{"compound": "Tm6Ta5C11", "space_group": "No. 12", "method": "r²SCAN", "remark": "4f levels left out", "computed E_gap [eV]": 0.00}
{"compound": "Sr4Ti3GeO12", "space_group": "No. 83", "method": "DD-r²SCANH with spin-orbit coupling", "computed E_gap [eV]": 3.98}
{"compound": "ZrFe24Ni23", "space_group": "No. 69", "method": "GGA-PBEsol", "computed E_gap [eV]": 0.00}
{"compound": "OsPt3Sb3As3Te2", "space_group": "No. 4", "method": "HSE", "computed E_gap [eV]": 0.43}
{"compound": "CsLiWS4", "space_group": "I-4", "method": "HSE06+D3", "computed E_gap [eV]": 2.80}
{"compound": "SrTaO2N", "space_group": "No. 19", "method": "HSE06+D3", "computed E_gap [eV]": 2.11, "experimental value": "SrTaO2N (perovskite, I4/mcm): optical gap = 2.1 eV (powder, from absorption onset wavelength, diffuse reflectance)"}
{"compound": "SiO2", "space_group": "No. 221", "method": "HSE", "computed E_gap [eV]": 7.37, "experimental value": "SiO2 (amorphous, fused silica): band gap = 9.0 eV (298 K)"}
{"compound": "AgNbO3", "space_group": "R-3", "method": "HSE", "computed E_gap [eV]": 3.86, "experimental value": "AgNbO3 (Pbcm): optical gap = 2.8 eV (roughly, at an unstated temperature, by optical absorption, on a polycrystal)"}